Q: What does DFT (r2SCAN) give for Sn2Ca5As6 [No. 55] (spin-unpolarized)?
A: The theoretical density is 4.40 g/cm3 and the cohesive energy of the solid is 3.66 eV per atom.

Task: estimate the hybrid DFT (HSE06) result for Cd2BaP2 [No. 164].
Answer: computed bandgap energy 1.5 eV
Experimentally, it has a band gap of 1.46 eV (powder, photoluminescence).

Task: estimate the DFT (PBEsol) result for K4Li3Be3BF16 [No. 218].
Answer: volume per atom 15 Å³ per atom

Q: What does r2SCAN+rVV10 give for Ca3Li2Ge2Te6 [No. 166]?
A: The energy relative to the most stable decomposition products is 68 meV per atom.

Q: What does Boltzmann equation in PET-MAD, on a structure that the potential relaxed and DFT didn't give for TiBa3SiSe7 [No. 173] (temperature: 300)?
A: The isotropic average of the lattice thermal conductivity κ_l at 300 K from MLP-based BTE calculations is 0.57 W/mK, the largest eigenvalue of the κ_l tensor at 300 K (MLIP + BTE) is 0.88 W/mK, the phonon thermal conductivity κ_ph in the direction where it is lowest, from the Boltzmann equation with an ML potential at 300 K is 0.41 W/mK, the max-to-min anisotropy ratio of the phonon thermal conductivity at 300 K from BTE calculations with a machine-learned force field is 2.11, the average isotopically pure lattice thermal conductivity at 300 K (BTE, machine-learning potential) is 0.59 W/mK and the average phonon linewidth as a percentage of frequency at 300 K from a BTE calculation with a machine learning potential (MLP) is 5.0 %.

Task: estimate the Boltzmann equation in r2SCAN result for Be2BaN2 [No. 140] (temperature: 300).
Answer: average lattice thermal conductivity at 300 K from the Boltzmann transport equation with r2SCAN 13.20 W/mK

Q: What does hybrid DFT (HSE06) give for HgWO4 (mercury tungstate) [No. 141]?
A: The computed bandgap energy is 4.3 eV.

Task: estimate the hybrid DFT (HSE06) result for BeLi2O2 [No. 164].
Answer: computed bandgap energy 7.2 eV

Q: What does hybrid DFT (HSE06) give for Ba10Te8I9Cl3 [P4]?
A: The computed smallest direct band-gap energy E_g,dir is 1.63 eV.

Q: What does phonons alone in r2SCAN, at 300 K give for L10 ZnPt [No. 123]?
A: The electronic mean free path ℓ at T = 300 K is 36.8 nm.

Q: What does DFT (r2SCAN) give for MgLiPS4 [No. 82]?
A: The high-frequency relative permittivity is 3.88, the lowest optical phonon frequency ω_opt(Γ) is 79 cm^-1, the highest phonon frequency at Γ with the non-analytical term correction is 592 cm^-1 and the average frequency ω_avg of the polar lattice vibrations is 158 cm^-1.

Task: estimate the r2SCAN+rVV10 result for BaNa2Rb2P2 [No. 166].
Answer: theoretical density 3.27 g/cm3, energy relative to the most stable decomposition products 35 meV per atom and cohesive energy of the solid 2.49 eV per atom